Simulation summary

With PET-OMAD-S (machine-learned potential), we obtain for ordered Mg0.5Zn0.5Te in P-4m2 an elastic stiffness c44 of 20.82 GPa, a Hill-averaged Poisson ratio of 0.327, a speed of sound (longitudinal, polycrystalline) of 3.655 km s⁻¹, a transverse elastic wave velocity in the polycrystal of 1.853 km s⁻¹ and a θ_D from elastic constants of 197.7 K. Measurements on TiN (Fm-3m) find a C44 of 163 GPa (cubic), a Poisson's ratio of 0.25, a longitudinal speed of sound of 9.4 km/s (Brillouin scattering), a transverse speed of sound of 5.72 km/s (Brillouin scattering) and a Debye temperature of 636 K (B1, calorimetric, computed per mole of metal atoms only, low-temperature specific heat). With LDA, we obtain for rocksalt TiN in Fm-3m an elastic stiffness c44 of 176.5 GPa, a Hill-averaged Poisson ratio of 0.230, a speed of sound (longitudinal, polycrystalline) of 10.36 km s⁻¹, a transverse elastic wave velocity in the polycrystal of 6.136 km s⁻¹ and a θ_D from elastic constants of 968.7 K. When AuAl2 (Fm-3m) is measured, the Debye temperature is 297 K (CaF2 type, calorimetric, from 1.4-4.2 K heat capacity, low-temperature calorimetry). Calculations on purple plague (AuAl2) with GGA-PBEsol yield an elastic stiffness c44 of 53.01 GPa, a Hill-averaged Poisson ratio of 0.339, a speed of sound (longitudinal, polycrystalline) of 4.713 km s⁻¹, a transverse elastic wave velocity in the polycrystal of 2.329 km s⁻¹ and a θ_D from elastic constants of 297.0 K. With GGA-PBEsol, we obtain for Ga3NP2 in P3m1 an elastic stiffness c44 of 50.04 GPa, a Hill-averaged Poisson ratio of 0.275, a theoretical Vickers hardness (H_v, empirical model) of 7.921 GPa, a speed of sound (longitudinal, polycrystalline) of 6.046 km s⁻¹, a transverse elastic wave velocity in the polycrystal of 3.371 km s⁻¹ and a θ_D from elastic constants of 433.8 K. Calculations on NbAlC in P4/nmm with SevenNet-0 (machine-learned potential) (remark: doubtful: the cell is unstable against strain in DFT) yield an elastic stiffness c44 of 37.41 GPa, a Hill-averaged Poisson ratio of 0.338, a speed of sound (longitudinal, polycrystalline) of 6.443 km s⁻¹, a transverse elastic wave velocity in the polycrystal of 3.186 km s⁻¹ and a θ_D from elastic constants of 453.9 K. With PET-MAD-S 1.6 (machine-learned potential), we obtain for MgGeN2 in P3m1 an elastic stiffness c44 of 66.61 GPa, a Hill-averaged Poisson ratio of 0.245, a speed of sound (longitudinal, polycrystalline) of 7.569 km s⁻¹, a transverse elastic wave velocity in the polycrystal of 4.396 km s⁻¹ and a θ_D from elastic constants of 635.1 K. Calculations on Ru3Ni in P-6m2 with PET-OMAD-S (machine-learned potential) yield an elastic stiffness c44 of 117.3 GPa, a Hill-averaged Poisson ratio of 0.288, a speed of sound (longitudinal, polycrystalline) of 6.378 km s⁻¹, a transverse elastic wave velocity in the polycrystal of 3.478 km s⁻¹ and a θ_D from elastic constants of 494.7 K. Calculations on ordered In0.5Al0.5N in R-3m (at the lattice parameters of ScAlN2) with PET-OMAD-S (machine-learned potential) yield an elastic stiffness c44 of 150.9 GPa, a Hill-averaged Poisson ratio of 0.273, a speed of sound (longitudinal, polycrystalline) of 8.457 km s⁻¹, a transverse elastic wave velocity in the polycrystal of 4.727 km s⁻¹ and a θ_D from elastic constants of 733.8 K. With GGA-PBEsol, we obtain for TaWNb2 in Fm-3m an elastic stiffness c44 of 50.10 GPa, a direction-averaged ω_p of 8.695 eV, a direction-averaged ρλ of 4.838 10⁻¹⁶ Ω m², a Hill-averaged Poisson ratio of 0.377, a speed of sound (longitudinal, polycrystalline) of 4.719 km s⁻¹ and a transverse elastic wave velocity in the polycrystal of 2.095 km s⁻¹. When ScOs2 (P63/mmc) is measured, the Debye temperature is 319 K (hexagonal Laves C14, MgZn2-type, calorimetric, low-temperature heat capacity). With PET-OMAD-S (machine-learned potential), we obtain for ScOs2 in P63/mmc an elastic stiffness c44 of 59.16 GPa, a Hill-averaged Poisson ratio of 0.372, a speed of sound (longitudinal, polycrystalline) of 4.752 km s⁻¹, a transverse elastic wave velocity in the polycrystal of 2.146 km s⁻¹ and a θ_D from elastic constants of 284.4 K. Calculations on MoGeC2 in R3m with PET-MAD-S 1.6 (machine-learned potential) yield an elastic stiffness c44 of 70.53 GPa, a Hill-averaged Poisson ratio of 0.295, a speed of sound (longitudinal, polycrystalline) of 6.803 km s⁻¹, a transverse elastic wave velocity in the polycrystal of 3.667 km s⁻¹ and a θ_D from elastic constants of 525.8 K. As measured, AlP (F-43m) has a Knoop hardness of 500 kgf/mm² (zincblende) and a Debye temperature of 687 K (300 K). Calculations on zinc-blende AlP in F-43m with GGA-PBEsol yield an elastic stiffness c44 of 59.79 GPa, a Hill-averaged Poisson ratio of 0.275, a theoretical Vickers hardness (H_v, empirical model) of 6.944 GPa, a speed of sound (longitudinal, polycrystalline) of 7.933 km s⁻¹, a transverse elastic wave velocity in the polycrystal of 4.419 km s⁻¹ and a θ_D from elastic constants of 535.9 K.